DFT results

| Crystal | Symmetry | System | Method | Remark | Result | experiment |
|---|---|---|---|---|---|---|
| TaMnFe₄ | P6₃mc | - | rSCAN | - | net moment 1.89 μB/atom | - |
| ordered PbS₀.₇₅Se₀.₂₅ | Pmmm | under biaxial strain of -2.4% in the (001) plane | r²SCAN | - | lattice constant a 4.160 Å; lattice constant b 5.883 Å; lattice constant c 8.686 Å; density 7.843 g/cm³; mean distance to the nearest neighbour 2.942 Å; shortest distance from S to its first shell of neighbours 2.942 Å | - |
| Fe₂AlB₂ MAB phase | - | - | r²SCAN | - | density of states within about 0.2 eV of the Fermi level 0.144 states/eV per atom; spin polarisation near the Fermi level 64.79 %; largest spin moment on one atom 1.613 μB | ordered moment 1.22 μB (for Fe, 5 K, SQUID saturation magnetization per Fe atom) |
| GaGeN₂ | P6₃/mmc | - | MACE-MPA-0 (machine-learned potential) | - | energy of formation 0.31 eV/atom | - |
| Be₃Fe₂₀C₆ | Fm-3m | - | GGA-PBE | - | energy of formation 0.03 eV/atom | - |
| Sc₂GaAl₃N₆ | Cm | - | MACE-MPA-0+D3(BJ) (machine-learned potential) | - | bulk modulus 165 GPa | - |
| ordered KCl₀.₅Br₀.₅ | R-3m | - | GW (G0W0 from PBE) | - | calculated smallest direct gap 7.185 eV | - |
| CaPd₂Si₂ | I4/mmm | - | PET-OMAD-S (machine-learned potential) | - | volume 17.0 Å³/atom | - |
| GeSc₂Te₄ | - | nanosheet | PET-OMat-S (machine-learned potential) | - | lowest optical phonon at the zone centre (negative if imaginary) 35.11 cm⁻¹ | - |
| AlBNSb | Pmm2 | - | r²SCAN | - | density of states within about 0.2 eV of the Fermi level 0.234 states/eV per atom; mean Fermi velocity 7.430 10⁵ m/s | - |
| FeCo₃S₈ | R-3 | under biaxial strain of -1% in the (0001) plane | GGA-PBE | - | calculated band gap 0.00 eV | - |
| pyrochlore bismuth ruthenium oxide | - | under biaxial strain of -1% in the (001) plane | LDA | doubtful: the gap is so narrow that the bands may be crossed or inverted | calculated band gap 0.02 eV | - |